Computed values

1. TiNb3Te3I5 [R3m]: r2SCAN+rVV10 volume 29.3 Å³ per atom
2. Cu4Mn13Al11Te32 [P-4, no. 81]: r2SCAN+rVV10, harmonic lowest optical phonon at Γ (negative if imaginary) by r2SCAN 25 cm⁻¹, highest phonon at Γ without the LO shift by r2SCAN 348 cm⁻¹, lowest phonon among the waves that double the cell (negative if imaginary) by r2SCAN 12 cm⁻¹, most imaginary phonon (negative, or 0 if there is none) by r2SCAN 0 cm⁻¹, top of the phonon spectrum by r2SCAN 348 cm⁻¹, mean phonon frequency by r2SCAN 147 cm⁻¹
3. RuPdAs6 [Pn-3, no. 201]: r2SCAN volume 19.5 Å³ per atom
4. BaSbTe3 [P212121, no. 19], temperature: 900, carriers: holes, doping: 19: r2SCAN's bands with HSE06's correction to the gap (with spin-orbit coupling) calculated band gap with spin-orbit coupling 0.76 eV
5. 1T-HfS2 [P-3m1, no. 164]: HSE06+D3 calculated least direct gap 2.66 eV, calculated band gap with spin-orbit coupling 1.57 eV, density 6.32 g/cm³, energy above competing phases -80 meV/atom; vs observed: band gap = 1.96 eV (indirect), density = 6.03 g/cm³
6. ZnGaAlGeN4 [I-4, no. 82]: HSE06 calculated band gap 3.55 eV
7. ZnBeSiTe4 [I-4, no. 82]: HSE06 volume 28.4 Å³ per atom
8. Y2O3 [Ia-3, no. 206], temperature: 300: Boltzmann equation in PET-MAD, on a structure that the potential relaxed and DFT didn't share of the heat-carrying phonons' scattering that is by four-phonon collisions at 300 K by the Boltzmann equation in a learned potential 2.1 %, free path beyond which half of the heat is carried at 300 K by the Boltzmann equation in a learned potential 119.2 nm, lattice thermal conductivity along a at 300 K by the Boltzmann equation in a learned potential 12.32 W/(m K), lattice thermal conductivity along b at 300 K by the Boltzmann equation in a learned potential 12.32 W/(m K), lattice thermal conductivity along c at 300 K by the Boltzmann equation in a learned potential 12.32 W/(m K); vs observed: thermal conductivity = 13.6 W/(m K) (bixbyite, 298 K), thermal conductivity = 13.6 W/(m K) (295 K)
9. AgTe3 [R-3m, no. 166]: r2SCAN formation energy 0.06 eV per atom
10. fluorite-type CuAl2: r2SCAN+rVV10 density 4.16 g/cm³, energy above competing phases -43 meV/atom, cohesive energy 4.07 eV/atom, states at Fermi level 0.27 per eV per atom; vs observed: CuAl2 (θ, I4/mcm): density = 4.36 g/cm³
11. ordered Ge0.5Si0.5N [P3m1, no. 156]: r2SCAN+rVV10 volume 12.6 Å³ per atom
12. YCoGe [P4/nmm, no. 129], double counting: fixed, bands: r2scan, kelvin: 600: r2SCAN+DMFT at 600 K with a fixed double counting, paramagnetic, with an assumed rate for phonons (remark: with mostly assumed scattering) resistivity at 600 K by DMFT 107 μΩ cm
13. Tc6IrSi [P-6, no. 174]: r2SCAN volume 13.9 Å³ per atom
14. TiNi3 (10-10) [P63/mmc, no. 194], treated as non-magnetic: r2SCAN work function 4.91 eV
15. Mg2Ge5N8 [P21/m, no. 11]: r2SCAN volume 11.9 Å³ per atom
16. AlSiPN4 [R-3]: r2SCAN magnetic moment 0.00 μB per atom
17. Zr3C2Cl2 [P-3m1, no. 164]: r2SCAN least plasma energy over polarisations 0.05 eV, ratio of the second-greatest to the greatest of the three principal plasma energies 1, share of sunlight that a flat surface absorbs 56 %, transmittance of daylight through a film 200 nm thick 2 %, plasmonic quality −ε1/ε2 at 555 nm 0.00, reflectance at 555 nm 19 %
18. Zr10Ni10Cu3Sn4Bi9 [R3, no. 146]: r2SCAN calculated band gap 0.47 eV
19. TlCuPSe3 [P21/c, no. 14]: r2SCAN shear modulus 7 GPa, Young's modulus 19 GPa
20. Li6PdH8 [Fm-3m, no. 225]: r2SCAN density 2.00 g/cm³, energy above competing phases 60 meV/atom, cohesive energy 2.51 eV/atom, states at Fermi level 0.09 per eV per atom
21. PbSb [P63/mmc, no. 194]: LDA magnetic moment 0.00 μB per atom
22. Cu3Co4AuO8 [P-6m2, no. 187]: r2SCAN+U calculated band gap 0.93 eV
23. Ta2O3F3 [Pmmn]: r2SCAN density 6.24 g/cm³, cohesive energy 6.61 eV/atom, states at Fermi level 0.188 per eV per atom
24. La2Zn17 [R-3m, no. 166]: r2SCAN width of the hyperbolic range of photon energy 0.00 eV, chroma C* 2, lightness L* 86, redness a* -2, yellowness b* -1, least plasma energy over polarisations 4.01 eV